Simulation summary

Compound	Symmetry	Case	Method	Remark	Volume [Å³/atom]	experimental value
barium oxide Ba₄O₃	No. 215	-	r2SCAN+D3(BJ)	-	31.4	-
SrAg2SiSTe3	Cm	-	DFT-r2SCAN	-	29.5	-
InB₄N₂As₃	No. 160	-	DFT-r2SCAN	-	12.6	-
Au2P2TeSe3	P1	-	r2SCAN+D3(BJ)	-	24.6	-
La4AlGa3	Cm	-1% biaxial strain in the (001) plane	CHGNet 0.3.0 (machine-learned potential)	doubtful: it relaxed to a cell whose proportions differ from the given one's by over 8%	28.2	-
YScO4	Cm	-	r2SCAN+D3(BJ)-ATM	-	11.6	-
K2PF5	I4mm	-	DFT-PBEsol	-	16.5	-
Ti₃TaNb₂W₃Al₃	No. 44	-	DFT-r2SCAN	-	16.4	-
C54-TiSi₂	-	uniaxial strain ε = +2.4% along [100]	AM05	-	14.0	unstrained TiSi2 (Fddd): volume 14.14 Å³/atom (diffraction)
BeGeSb₂	No. 122	-	optPBE-vdW	-	26.3	-
scandium titanium aluminum oxide Sc₂TiAlO	No. 123	-	DFT-PBEsol	-	15.4	-
YPt4In	F-43m	-	r2SCAN+rVV10	-	18.0	-
rubidium sodium cadmium fluoride RbNaCdF₆	No. 149	-	DFT-PBEsol	-	19.0	-
BaIrNiZn intermetallic	No. 160	-	MACE-MPA-0 (machine-learned potential)	-	22.5	-
CaMgSe2	P4/mmm	-1.5% biaxial strain in the (100) plane	DFT-PBEsol	-	22.4	-
CdZn₄S₃Te₂	No. 160	pressurized to 4 GPa	DFT-r2SCAN	-	22.8	-
yttrium gallium hydride YGaH₆	No. 166	(0001) biaxial strain, ε = -1%	DFT-r2SCAN	-	8.4	-
scandium aluminum gallium silicide Sc₆AlGaSi₄	No. 12	(001) biaxial strain, ε = -1.6%	PET-OMAD-S (machine-learned potential)	-	17.8	-
La6Te4SO	C2/m	-	DFT-r2SCAN	-	29.5	-
tialite (Al₂TiO₅)	-	-	vdW-DF3-opt2	-	10.3	-
GaAl₃Sb₃As	No. 25	(100) biaxial strain, ε = +0.75%	revTPSS	-	28.0	-
ZrSi3CGe3	R3m	-	DFT-r2SCAN	-	19.9	-
BiGaTeO6	P312	-	optB86b-vdW	-	13.0	-
In₂Al₂NP₃	No. 25	uniaxial strain ε = +3% along [010]	DFT-r2SCAN	-	20.2	-
Y6Zn3AlGa2	Immm	+2.4% uniaxial strain along [001]	DFT-r2SCAN	-	23.1	-
cadmium aluminum boride Cd₃AlB₈	No. 191	-	DFT-r2SCAN	-	10.6	-
CaAg2SiSeS3	P1	-	DFT-r2SCAN	-	22.2	-
potassium mercury oxide K₆Hg₃O	No. 12	pressurized to 3 GPa	DFT (LDA)	-	26.9	-
lead cadmium selenide Pb₂CdSe₃	No. 164	-	PET-OMAD-S (machine-learned potential)	-	26.2	-
zinc manganese iodide Zn₂MnI₆	No. 162	-	rVV10	-	33.0	-
potassium silver yttrium chloride KAg₂YCl₆	No. 148	-	rVV10	-	29.1	-
MoTeS₄	No. 10	(100) biaxial strain, ε = +2%	r2SCAN+rVV10	-	23.2	-